Simulation summary

compound & space group & system & theory & remark & result & measured \\
\hline
rhombohedral potassium hexafluorobromate(V) & #166 & (11-20)-oriented surface, 11.5 Å film & r2SCAN & - & electron affinity 4.48 eV & - \\
hexagonal VMoIr6 & #187 & - & r2SCAN+SOC & - & density of states within about 0.4 eV of the Fermi level 0.535 states/eV per atom & - \\
trigonal InGa2N2As (11-20) surface & #156 & 7.1 Å film & HSE06 & doubtful: it includes the strain energy of another functional's geometry & surface energy 0.53 J/m² & - \\
cubic BaCuAs (001) surface & #198 & 6.6 Å film & HSEsol & - & computed band gap 1.25 eV & - \\
tetragonal Nb6WRh (100) surface & #139 & 11.4 Å film & HSE06 & - & work function 4.40 eV & - \\
Sc2Rh3Sn2 & R3m & Bi substituting for Sn (11-fold site), 1 in 8 & r2SCAN & - & substitution energy 0.30 eV & - \\
triclinic Hf3ZrTi2N6 & #1 & neutral Ti vacancy (V_Ti) (site 1 of 2), 36-atom cell, from the pure elements & r2SCAN & - & formation energy 2.26 eV & - \\
rhombohedral La2Sc (10-10) surface & #155 & 3.6 Å film & BEEF-vdW & - & work function 2.92 eV & - \\
Sc3CoCu2 & Cmmm & - & r2SCAN & - & density of states within about 0.4 eV of the Fermi level 0.649 states/eV per atom; spin polarisation near the Fermi level -1.98 %; largest spin moment on one atom 1.220 μB & - \\
hexagonal Ti6BP2 (10-10) surface & #189 & 22.6 Å film & HSE06 & - & density of states within about 0.2 eV of the Fermi level 0.399 states/eV per atom & - \\
tetragonal Co2Pt2Ni4Si3Ge & #107 & - & SOGGA & doubtful: it includes the strain energy of another functional's geometry & formation energy -0.54 eV per atom & - \\
Ti2PtCuAl2 & P-6m2 & Mn substituting for Ti, 1 in 16 & HSE06 & doubtful: the cells may be in different spin or electronic states, so their differences needn't come from the stated change & density of states within about 0.4 eV of the Fermi level 0.390 states/eV per atom; spin polarisation near the Fermi level -7.57 %; net spin moment of the cell 2.615 μB & - \\
monoclinic Sr3Mg2Zn7 & #12 & - & PET-OMAD-S (machine-learned potential) & - & bulk modulus 41 GPa & - \\
rhombohedral BaPd2Ge (11-20) surface & #166 & 8.7 Å film & HSE06 & - & density of states within about 0.2 eV of the Fermi level 0.585 states/eV per atom & - \\
orthorhombic TiMo2Si6 & #21 & - & PET-OMat-S (machine-learned potential) & - & volume 13.7 Å³ per atom & - \\
ZnSeF & C2 & (100) surface, 6.8 Å film & HSE06 & - & computed smallest direct gap 2.961 eV & - \\
Pd4PtNiGe3 & P1 & neutral Pt-on-Ge antisite (site 3 of 3), 27-atom cell & r2SCAN & - & mean outward shift of the defect site's first shell of neighbours 0.105 Å; largest shift of a host atom 0.603 Å & - \\
monoclinic Ir3Ni7 & #12 & - & PBEsol & - & density of states within about 0.4 eV of the Fermi level 1.694 states/eV per atom & - \\
hexagonal Fe5Ge3 & #193 & Co incorporated on the Fe sublattice (Co_Fe) (8-fold site), 1 in 20 & HSEsol & doubtful: the cells may differ in a second way, such as a distortion that only some of them made, so their differences needn't come from the stated change & net spin moment of the cell 49.96 μB & - \\
trigonal Hf2Pd3In & #164 & Al incorporated on the In sublattice (Al_In), 1 in 6 & r2SCAN & - & density of states within about 0.4 eV of the Fermi level 0.579 states/eV per atom & - \\
cubic NaBa2RuO6 (110) surface & #225 & 11.6 Å film & PBEsol & - & magnetic moment 0.08 μB per atom & - \\
monoclinic Au3Cu8 & #12 & neutral Au vacancy (V_Au) (next to 12 Cu), 33-atom cell, Au-rich & vdW-DF2 & doubtful: it includes the strain energy of another functional's geometry & formation energy -0.33 eV & - \\
monoclinic Cu3Ga3Se2Te4 & #9 & Sb incorporated on the Se sublattice (Sb_Se) (site 1 of 2), 1 in 4 & r2SCAN+D3(BJ) & - & computed widest gap near the Fermi level 0.466 eV; computed gap between filled and empty levels 0.000 eV & - \\
orthorhombic MoRhP (010) surface & #62 & 5.8 Å film & PBEsol & - & surface energy 2.62 J/m² & - \\
trigonal IrGe4 & #152 & Ag incorporated on the Ir sublattice (Ag_Ir), 1 in 6 & r2SCAN+rVV10 & - & density of states within about 0.4 eV of the Fermi level 0.214 states/eV per atom & - \\
trigonal WMoAl10 & #149 & neutral Al vacancy (V_Al) (site 2 of 5), 36-atom cell & PBEsol & doubtful: the average over energy may be far from the value at the Fermi level itself, and can even change the other way & density of states within about 0.4 eV of the Fermi level 0.328 states/eV per atom & - \\
tetragonal UNI & #129 & sheet, 1 layer & HISS & doubtful & electron affinity 3.33 eV & - \\
TeSO4 & Ima2 & - & HSE06 & - & volume 15.3 Å³ per atom & - \\
tetragonal Sr2CaAl7 & #115 & - & SevenNet-0 (machine-learned potential) & - & volume 24.7 Å³ per atom & - \\
ilmenite nickel titanium trioxide (11-20) surface & #148 & 7.5 Å film & PBEsol & not the ground state & surface energy 1.44 J/m² & - \\
Bi4Ge3O12 & I-43d & Ta substituting for Bi, 1 in 8 & r2SCAN & - & mean distance from the doped site to its 3 nearest neighbours 1.953 Å; change in volume per atom 1.874 % & - \\
MoO3 & Pnna & - & r2SCAN & - & computed widest gap near the Fermi level 2.190 eV; computed gap between filled and empty levels 2.190 eV & MoO3 (orthorhombic, Pnma): band gap = 3.03 eV (powder, UV-vis diffuse reflectance) \\